DFT results

crystal, symmetry, system, method, calculated bandgap [eV], lab value
SeTe2, R3m, +1.2% biaxial strain parallel to (0001), r²SCAN+D3(BJ), 0.48, -
Ag2C, Fm-3m, -, HISS, 0.00, -
MnTa, Pm-3m, -, r²SCAN+SOC, 0.00, -
NiSi, Pmmn, -, PBEsol, 0.00, "NiSi (Pnma): band gap 0 eV (a metal, no gap)"